DFT results

| Compound | Symmetry | Case | Method | Remark | Result | measured |
|---|---|---|---|---|---|---|
| trigonal Cd1 Hg1 Te4 Zn2 | P3m1 | 1/1 superlattice | DFT-PBEsol | doubtful: the gap is so narrow that the bands may be inverted | mean electron mass 0.04 m_e | - |
| In2IBr | Amm2 | 1 + 1 superlattice | DFT (r2SCAN) | - | hole mass (harmonic mean over directions) 0.302 m_e | - |
| orthorhombic Ge2 Hf1 Ti1 | Amm2 | - | PET-MAD-S 1.6 (machine-learned potential) | - | energy of formation -0.45 eV/atom | - |
| hexagonal Br3 Cl3 La1 Y1 | P-6 | 1/1 superlattice | DFT (LDA) | - | hole mass (harmonic mean over directions) 0.881 m_e | - |
| Bi2 S1 Te2 | - | sheet, bilayer, parallel stacking, Te over S | r2SCAN+D3(BJ) | - | ionization energy 5.42 eV | - |
| orthorhombic Au1 Na1 O1 | Cmme | - | SevenNet-l3i5 (machine-learned potential) | - | shear modulus (Hill average) 6.12 GPa; Young's modulus (Hill average) 17.50 GPa; highest zone-centre vibration of the computed cell 599.2 cm⁻¹; Poisson's ratio (Hill average) 0.430; longitudinal speed of sound in a polycrystal 2.729 km/s; transverse speed of sound in a polycrystal 0.959 km/s | - |
| orthorhombic Al2 As1 In2 P2 Sb1 | Pmm2 | 1/1 superlattice | DFT-PBEsol | - | mean distance from Sb to its 4 nearest neighbours 2.691 Å | - |
| trigonal La1 Lu1 O3 | P3m1 | - | PBEsol0 | doubtful: the k-points may have missed a band edge, or a crossing of bands | calculated band gap 6.37 eV | La1 Lu1 O3 (Pnma): optical gap 5.6 eV (at an unstated temperature, on a single crystal) |
| orthorhombic Fe1 S1 Se1 | P2$_{1}$2$_{1}$2 | 2/2 superlattice | DFT-PBEsol | - | volume 14.5 Å³/atom | - |
| PdCuInBi | P3m1 | - | DFT (r2SCAN) | - | density of states within about 0.4 eV of the Fermi level 0.365 states/eV per atom | - |
| tetragonal Ge1 O4 Ti1 | I-4m2 | 1/1 superlattice | hybrid DFT (HSE06) | - | calculated band gap 4.12 eV | - |
| tetragonal V1 W1 | P4/nmm | 2/2 superlattice | DFT-PBE | - | resistivity times mean free path, ρλ (along c) 6.202 10⁻¹⁶ Ω m² | - |
| HfSn3Se4S4 | Cm | 2 + 2 superlattice | r2SCAN+rVV10 | doubtful: it includes the strain energy of another functional's geometry | energy of formation -0.78 eV/atom | - |
| trigonal S1 Se1 Zn2 | P3m1 | - | PBE+D3 | - | calculated band gap 1.46 eV | - |
| trigonal Hg2 S1 Se2 Te1 Zn2 | P3m1 | 3/3 superlattice | Stillinger-Weber (force field) | - | volume 25.8 Å³/atom | - |
| orthorhombic B4 Mo1 | Immm | - | DFT (r2SCAN) | - | calculated band gap 0.00 eV | - |
| BaPd2As2 | C2/m | - | DFT-PBE | - | volume 22.1 Å³/atom | - |
| trigonal Al1 B1 P2 | P3m1 | - | PET-OMAD-S (machine-learned potential) | - | energy of formation -0.21 eV/atom | - |
| WS2 | - | sheet, two layers, parallel, S over S | PBE+D3(BJ) | - | electron affinity 3.82 eV | - |
| trigonal Al2 As3 Ga2 Sb1 | P3m1 | 2/2 superlattice | DFT-PBEsol | - | bulk modulus 65 GPa | - |
| orthorhombic Au2 Er1 Th1 | Pmma | 1/1 superlattice | DFT-PBEsol | - | density of states within about 0.4 eV of the Fermi level 1.968 states/eV per atom; spin polarisation near the Fermi level -56.89 %; largest spin moment on one atom 2.496 μB | - |
| ScInO3 | P63/mmc | - | DFT-PBEsol | - | calculated band gap 2.30 eV | - |
| O1 Tl2 | - | sheet, bilayer, parallel stacking, Tl over O | DFT-PBEsol | - | ionization energy 4.88 eV | - |
| triclinic Ge1 Hf1 O8 Zr2 | P1 | 1/1 superlattice | DFT-PBEsol | doubtful | hole mass (harmonic mean over directions) 1.753 m_e | - |
| RbKCl2 | P4/mmm | 1 + 1 superlattice | r2SCAN+D3(BJ) | - | volume 27.8 Å³/atom | - |
| orthorhombic Ge1 Mo1 Si1 | Cmcm | - | DFT-PBE | - | density of states within about 0.4 eV of the Fermi level 0.169 states/eV per atom | - |
| zinc-blende GaAs | F-43m | - | r2SCAN+rVV10 | - | volume 22.5 Å³/atom | volume 22.59 Å³/atom (diffraction) |
| Zn2SnSiO6 | R3 | - | MACE-MPA-0 (machine-learned potential) | - | energy of formation -1.91 eV/atom | - |
| cubic Ba1 O6 Sr1 Zr2 | Fm-3m | - | DFT-PBEsol | doubtful | hole mass (harmonic mean over directions) 1.196 m_e | - |
| trigonal Au1 Cu2 | P-3m1 | - | DFT (r2SCAN) | - | density of states within about 0.4 eV of the Fermi level 0.282 states/eV per atom | - |
| Sn1 Te2 Zn1 | - | sheet, bilayer, one layer rotated by 180°, Te directly above Te | PBE+D3(BJ) | - | binding energy of the two layers 0.205 J/m² | - |
| Bi1 Sb1 Se2 Te1 | - | sheet, bilayer, parallel stacking, Se over Se | DFT (LDA) | doubtful | ionization energy 5.67 eV | - |